| formula | symmetry | system | method | remark | result | measured |
|---|---|---|---|---|---|---|
| trigonal GaAlP2 | P3m1, no. 156 | -2% (0001) biaxial strain | DFT (PBEsol) | - | strain perpendicular to the (0001) plane 0.947 % | - |
| alpha-diplatinum silicide | - | - | CHGNet 0.3.0 (machine-learned potential) | doubtful | mean atomic volume 15.7 Å3/atom | volume 15.49 Å³/atom (diffraction) |
| rhombohedral HfSiC2 | R3m, no. 160 | - | DFT (LDA) | - | calculated direct band gap 1.194 eV | - |
| B1 strontium monotelluride | - | - | DFT (LDA) | - | B_0 39 GPa | bulk modulus 39.5 GPa (powder) |
| cubic IrPt3 | Pm-3m, no. 221 | - | DFT (PBEsol) | - | B_0 315 GPa | - |
| α-alane (aluminum trihydride) | - | - | DFT (PBEsol) | - | unit-cell parameter a 4.344 angstrom; cell length c 11.77 angstrom; density 1.554 g/cc; average nearest-neighbor distance 1.725 angstrom; minimum first-shell distance around H 1.725 angstrom; longest H bond length in the first coordination shell 1.725 angstrom | a = 4.449, c = 11.804 Å (powder), density 1.42 g/cm³ |
| hexagonal Na3Sb | P63/mmc | - | DFT (r2SCAN) | - | mean atomic volume 29.0 Å3/atom | volume 29.48 Å³/atom (diffraction) |
| tetragonal Sr2SeO | P4/mmm, no. 123 | - | DFT (PBEsol) | doubtful: the cell and its end members may not have kept one structure | alloy formation enthalpy from the Fm-3m parent compounds SrO and SrSe 355.1 meV atom⁻¹ | - |
| B2 ScCu | Pm-3m | - | DFT (r2SCAN) | - | λ_e-ph 0.475; electron mean free path λ (300 K) 4.433 nm | - |
| tetragonal NbRu2Al | P4/mmm, no. 123 | - | SevenNet-0 (machine-learned potential) | - | mean atomic volume 14.7 Å3/atom | NbRu2Al (Fm-3m): volume 14.43 Å³/atom (diffraction) |
| B2 CoAl | Pm-3m | - | DFT (LDA) | - | density of states N(E) averaged over approximately E_F ± 0.2 eV 0.432 states/eV per atom; Fermi velocity averaged over the Fermi surface 3.239 10⁵ m/s; unscreened plasma energy averaged over polarisation directions 4.082 eV; ⟨ρλ⟩ (orientational average) 16.66 10⁻¹⁶ Ω m² | - |
| rock-salt LaS | Fm-3m | - | DFT (PBEsol) | doubtful: the k-mesh, or the interpolation on it, may be too coarse | λ_e-ph 0.349 | - |